Computed values

Ga7P2AsSb4 (R3m) | PET-OMAD-S (machine-learned potential) | volume: 25.1 Å³/atom
Ni2AgCu2In (P3m1) | DFT (PBEsol) | volume: 13.3 Å³/atom
MnPdNiGa (I-4m2, no. 119), +2% equibiaxial strain in (001) | DFT (PBEsol) | volume: 13.0 Å³/atom
KTlZn2P2 (P-3m1, no. 164) | DFT (PBEsol) | volume: 23.2 Å³/atom
IrSn (Cmcm, no. 63) | r2SCAN meta-GGA | volume: 19.5 Å³/atom; vs observed: IrSn (P63/mmc): volume = 19.05 Å³/atom (diffraction)
TiTaRu2Al4 (P4mm, no. 99) | r²SCAN-L | volume: 15.6 Å³/atom
CB4Cl6O (R3m) | DFT-LDA | volume: 19.3 Å³/atom; vs observed: volume = 22.69 Å³/atom (292 K, diffraction)
SnCd2STe2 (C2/m) | r2SCAN meta-GGA | volume: 27.0 Å³/atom
Ti7C2N5 (C2/m, no. 12), P = 12 GPa | GFN1-xTB (tight binding) | volume: 9.0 Å³/atom
Sc2PdAg (Fm-3m, no. 225) | AM05 | volume: 18.4 Å³/atom
PdPbCl6 (R-3m, no. 166) | r²SCAN+rVV10 | volume: 25.5 Å³/atom
Sr2PtCd (R3m) | PET-MAD-S 1.6 (machine-learned potential) | volume: 36.4 Å³/atom
Cd3Mg2S3Te2 (I-4m2, no. 119) | DFT (PBEsol) | volume: 27.6 Å³/atom
PbSn2ZnTe4 (P4mm, no. 99), P = 8 GPa | DFT (PBEsol) | volume: 26.2 Å³/atom
Ba2CuGe2O7 (P-421m) | r2SCAN meta-GGA | volume: 16.4 Å³/atom
CoB2PbO6 (R-3, no. 148) | r2SCAN meta-GGA | volume: 10.2 Å³/atom
Rb4PtAs2 (R-3m, no. 166), P = 6 GPa | DFT-LDA | volume: 29.6 Å³/atom
Co2PtPd (P4/nmm, no. 129) | r2SCAN meta-GGA | volume: 13.2 Å³/atom
Nb4Ru5Cu (C2/m) | HSE06 hybrid DFT | volume: 15.1 Å³/atom
TaCo (Pm-3m) | HSE06 hybrid DFT (remark: not the ground state) | volume: 14.6 Å³/atom
BaCa3S4 (Cmmm, no. 65) | HSE06 hybrid DFT | volume: 25.6 Å³/atom
CrWN2 (Pmm2, no. 25), -0.8% equibiaxial strain in (001) | MACE-MPA-0 (machine-learned potential) | volume: 9.0 Å³/atom
Hf4CAs (I41md, no. 109) | r2SCAN meta-GGA | volume: 19.6 Å³/atom
Cd6SSe3Te2 (P3m1, no. 156) | PET-OMAD-S (machine-learned potential) | volume: 23.4 Å³/atom